Calculated properties

CClSb in I4mm | MACE-MPA-0+D3(BJ) (machine-learned potential) | formation energy 1.2 eV/atom
Ir6Nb4Ta3 in #166 | optB86b-vdW (remark: doubtful: it includes the strain energy of another functional's geometry) | formation energy -0.5 eV/atom
C5NbZr5 in #12 | HSE | formation energy -0.9 eV/atom
Cu6GePt in #187 | SCAN (remark: doubtful: it includes the strain energy of another functional's geometry) | formation energy -0.1 eV/atom
CoRh2Se6 in #12 | GGA-PBEsol | formation energy -0.4 eV/atom
AsAuCa in #109 | RPA@r2SCAN | formation energy -0.8 eV/atom
cubic perovskite STO | LDA | formation energy -3.7 eV/atom [experiment: formation enthalpy = -1672.4 kJ/mol (298 K)]
As2BaO8Ti in #12 | SCAN (remark: doubtful: it includes the strain energy of another functional's geometry) | formation energy -2.3 eV/atom
Mo2Ru3W in #187 | LDA (remark: doubtful: it includes the strain energy of another functional's geometry) | formation energy 0.1 eV/atom
Al3Co3TaTi in #25 | HSE (remark: doubtful: it includes the strain energy of another functional's geometry) | formation energy 0.0 eV/atom
NbRuGe in P-6m2 | LDA | formation energy -0.4 eV/atom
Se2TeZr in #6 | MS-B86bl (remark: doubtful: it includes the strain energy of another functional's geometry) | formation energy -0.9 eV/atom
Ge5Rh10Si in #6 | GGA-PBEsol | formation energy -0.5 eV/atom
MgO6Sc2Sn in #164 | MACE-MPA-0+D3(BJ) (machine-learned potential) | formation energy -2.8 eV/atom
ZrGaNi6 in P4/mmm | GGA-PBEsol | formation energy -0.4 eV/atom
CdSe3Te2Zn4 in #8 | r²SCAN | formation energy -0.7 eV/atom
B2CdGeO6 in #148 | GGA-PBEsol | formation energy -2.0 eV/atom
CoFeNi in #38 | r²SCAN (remark: doubtful: it includes the strain energy of another functional's geometry) | formation energy 0.0 eV/atom
EuSnSeTe in I-4m2 | MACE-MPA-0 (machine-learned potential) | formation energy -1.1 eV/atom
Cl6Cs2InLi in #225 | SevenNet-l3i5 (machine-learned potential) | formation energy -1.7 eV/atom
Ag6AuPtSc4 in #107 | vdW-DF3-opt1 | formation energy -0.5 eV/atom
Be2CdMgSe4 in #156 | GGA-PBEsol | formation energy -0.7 eV/atom
Ga2Y in #141 | LDA | formation energy -0.7 eV/atom [experiment: Ga2Y (P6/mmm): formation enthalpy = -204 kJ/mol (give or take 0.024, by direct synthesis calorimetry)]
AgGdS2 in #109 | HSE (remark: doubtful: it includes the strain energy of another functional's geometry) | formation energy -1.5 eV/atom
NbRu5CoAl5 in I-4m2 | HSE (remark: doubtful: it includes the strain energy of another functional's geometry) | formation energy -0.8 eV/atom
Sn2Sr in #12 | OFR2 | formation energy -0.6 eV/atom
Li3NpS4 in Fmmm | r²SCAN (remark: doubtful: it includes the strain energy of another functional's geometry) | formation energy -1.5 eV/atom
C5MoSi3Ta in #160 | r²SCAN | formation energy 0.0 eV/atom
Cd6S3SeTe2 in #8 | r²SCAN (remark: doubtful: it includes the strain energy of another functional's geometry) | formation energy -0.7 eV/atom
BaCaZrTiO6 in P4mm | r²SCAN | formation energy -3.5 eV/atom
As7B3Ga4 in #146 | GGA-PBEsol | formation energy -0.1 eV/atom
Ge4S3Se in #25 | r2SCAN+rVV10 | formation energy -0.2 eV/atom